Simulation summary

Compound, Space group, Case, Theory, Remark, Volume per atom [Å³/atom], experimental value
Pb2SnTiO6, P4/mmm, -, GGA-PBE, -, 13, -
F₄FeKNa, "I4mm, No. 107", uniaxial [001] strain of +2%, GGA-PBEsol, -, 15, -
CGe₂Si₂Ta, "P3m1, No. 156", -, MACE-MPA-0 (machine-learned potential), -, 18, -
O₄SnZr, "Cmmm, No. 65", -, GGA-PBEsol, -, 13, -
cobalt monogermanide (CoGe), "Pnma, No. 62", -, GGA-PBEsol, -, 13, -
Ge₅Si₄Sn, "I4̄, No. 82", uniaxial [001] strain of +0.5%, GGA-PBEsol, -, 23, -
ReSSe, R3m, -, PBE+D3(BJ), -, 18, -
SiGe2C, P3m1, -, r2SCAN+rVV10, -, 16, -
Na₄PtRuSb₄, "C2/m, No. 12", uniaxial [010] strain of +2.25%, GGA-PBE, -, 26, -
cubic gallium nitride, -, uniaxial [001] strain of +2.4%, Tersoff (force field), -, 11, unstrained GaN (P63mc): volume 11.52 Å³/atom (diffraction)
SSe₃VW, "P3m1, No. 156", -, rev-vdW-DF2, -, 20, -
HfTaMoC3, P-3m1, -, PET-MAD-S 1.6 (machine-learned potential), -, 11, -
CaO₄Zn₃, "Amm2, No. 38", -, rigid-ion Morse (force field), -, 14, -
platinum dialuminide (PtAl₂), "I4/mmm, No. 139", biaxially strained by -3% in the (001) plane, EAM (force field), doubtful: it relaxed to a cell whose proportions differ from the given one's by over 8%, 15, unstrained PtAl2 (Fm-3m): volume 17.20 Å³/atom (diffraction)
Co₁₁Ta₅, "P4mm, No. 99", -, MACE-MPA-0 (machine-learned potential), -, 13, -
BiLi₃Se₃, "R3c, No. 161", -, PET-MAD-S 1.6+D3(BJ) (machine-learned potential), -, 22, -
CrF₅In, "Immm, No. 71", -, MACE-MPA-0 (machine-learned potential), -, 16, -
PZO (PbZrO₃), "Amm2, No. 38", biaxially strained by -2.4% in the (001) plane, GGA-PBE, -, 15, unstrained PbZrO3 (Amm2): volume 14.36 Å³/atom (diffraction)
Ag₃Al₂Cu₃, "Pmm2, No. 25", -, GGA-PBE, -, 15, -
magnesium silicon arsenide (MgSiAs₂), "Pna2₁, No. 33", -, GGA-PBEsol, -, 23, -
Sn5S3Se7, P3m1, -, r2SCAN+D3(BJ), -, 25, -
BaPb₃S₂Se₂, "R3̄m, No. 166", -, GGA-PBE, -, 30, -
O₃RuTi, "R3c, No. 161", -, MACE-MPA-0 (machine-learned potential), -, 10, -
O₄TaV, "P4̄m2, No. 115", -, SevenNet-l3i5 (machine-learned potential), -, 10, -
zinc-blende GeSn, -, -, GGA-PBEsol, -, 29, -
AlGaIn₂S₆, "Cm, No. 8", -, r²SCAN, -, 21, -
CoCuNi₆, "P4/mmm, No. 123", -, GGA-PBEsol, -, 10, -
cuprite copper(I) oxide, -, uniaxial [001] strain of +0.75%, MACE-MPA-0+D3(BJ) (machine-learned potential), -, 13, unstrained Cu2O (Pn-3m): volume 12.97 Å³/atom (diffraction)
Cs2NaCoF6, Fm-3m, -1% uniaxial strain along [111], PET-OMat-S (machine-learned potential), -, 17, -
Ge₄SnTe₅, "Cm, No. 8", biaxially strained by +1.2% in the (001) plane, PET-OMat-S (machine-learned potential), -, 30, -
Ni3Cu3Sn2, Pm, at 2.5 GPa, GGA-PBEsol, -, 13, -
wurtzite gallium phosphide, "P6₃mc, No. 186", -, GGA-PBE, -, 21, GaP (F-43m): volume 20.24 Å³/atom (diffraction)